Computed values

zinc-blende InAs / DFT-HSE06 / bulk modulus 58 GPa; vs measured: bulk modulus 59.2 GPa (4-coordinated)
hexagonal VB2 / DFT-r2SCAN / bulk modulus 297 GPa; vs measured: bulk modulus 262 GPa (high-pressure X-ray diffraction)